{"compound": "Mo", "space_group": "Im-3m", "method": "DFT-r2SCAN", "V/N [Å3/atom]": 15.7, "expt.": "volume = 15.59 Å³/atom (diffraction)"}
{"compound": "In₈CdAu", "space_group": "No. 21", "method": "PET-OMAD-S (machine-learned potential)", "V/N [Å3/atom]": 25.0}
{"compound": "A15 AuZr₃", "space_group": "No. 223", "system": "+1% (110) biaxial strain", "method": "DFT-PBE", "V/N [Å3/atom]": 21.3, "expt.": "unstrained AuZr3 (Pm-3n): volume = 20.64 Å³/atom (diffraction)"}
{"compound": "TiSi5N8", "space_group": "I-4", "system": "at 6 GPa", "method": "GFN1-xTB (tight binding)", "V/N [Å3/atom]": 10.1}
{"compound": "PdTiSi₄", "space_group": "No. 22", "system": "at 20 GPa", "method": "CHGNet 0.3.0 (machine-learned potential)", "V/N [Å3/atom]": 12.9}
{"compound": "rock-salt PbSe", "space_group": "Fm-3m", "method": "revTPSS", "V/N [Å3/atom]": 29.0, "expt.": "volume = 28.71 Å³/atom (diffraction)"}
{"compound": "cristobalite-type boron arsenate", "space_group": "No. 82", "system": "+1.5% (110) biaxial strain", "method": "DFT-PBEsol", "V/N [Å3/atom]": 11.8, "expt.": "unstrained BAsO4 (I-4): volume = 11.26 Å³/atom (diffraction)"}
{"compound": "Sn2Ge3SeTe4", "space_group": "Cm", "method": "PET-MAD-S 1.6 (machine-learned potential)", "V/N [Å3/atom]": 29.7}
{"compound": "cadmium(II) oxide", "space_group": "No. 225", "method": "DFT-PBE", "V/N [Å3/atom]": 13.5, "expt.": "volume = 12.94 Å³/atom (diffraction)"}
{"compound": "ordered W₀.₅Mo₀.₅N", "space_group": "No. 164", "system": "+2% (101̄0) biaxial strain", "method": "MACE-MPA-0 (machine-learned potential)", "V/N [Å3/atom]": 10.2}
{"compound": "ordered Ta₀.₅Nb₀.₅P", "space_group": "No. 25", "method": "DFT-PBE", "V/N [Å3/atom]": 16.0}
{"compound": "Pt₂Co₃Mn₃", "space_group": "No. 115", "system": "ε_[001] = +0.5%, uniaxial", "method": "DFT-PBE", "V/N [Å3/atom]": 13.0}
{"compound": "WMo", "space_group": "Pmm2", "system": "+1.2% uniaxial strain along [010]", "method": "PET-OMAD-S (machine-learned potential)", "V/N [Å3/atom]": 15.6}
{"compound": "trigonal tellurium", "system": "ε_[11̄00] = -1.5%, uniaxial", "method": "PET-OMat-S+D3(BJ) (machine-learned potential)", "V/N [Å3/atom]": 32.6, "expt.": "unstrained Te (P3121): volume = 33.94 Å³/atom (diffraction)"}
{"compound": "Al2PAs", "space_group": "R3m", "system": "-1.5% uniaxial strain along [0001]", "method": "GFN1-xTB (tight binding)", "V/N [Å3/atom]": 21.3}
{"compound": "Nb₃ZrSi₂Ge₂", "space_group": "No. 25", "system": "-0.8% (001) biaxial strain", "method": "DFT-PBEsol", "V/N [Å3/atom]": 16.4}
{"compound": "CoNiCu", "space_group": "Cm", "system": "-1% uniaxial strain along [010]", "method": "EAM (force field)", "V/N [Å3/atom]": 11.3}
{"compound": "Pb₃C₂Ge", "space_group": "No. 8", "method": "rSCAN", "V/N [Å3/atom]": 22.6}
{"compound": "Ge₃S₄Se₂", "space_group": "No. 164", "method": "PBE+D3(BJ)", "V/N [Å3/atom]": 20.3}
{"compound": "BiPb₂Hf₂Sr₂", "space_group": "No. 9", "method": "PET-OMAD-S (machine-learned potential)", "V/N [Å3/atom]": 29.2}
{"compound": "h-BN", "space_group": "P63/mmc", "system": "+1% uniaxial strain along [11-20]", "method": "GFN1-xTB (tight binding)", "V/N [Å3/atom]": 9.3, "expt.": "unstrained BN (P63/mmc): volume = 9.04 Å³/atom (diffraction)"}
{"compound": "Ag₆AuPd", "space_group": "No. 123", "system": "ε_[001] = -3%, uniaxial", "method": "EAM (force field)", "V/N [Å3/atom]": 16.5}
{"compound": "La5Ni3In2", "space_group": "I213", "method": "DFT-PBE", "V/N [Å3/atom]": 25.8}
{"compound": "ZnSnO2", "space_group": "I4mm", "method": "MACE-MPA-0 (machine-learned potential)", "V/N [Å3/atom]": 16.4}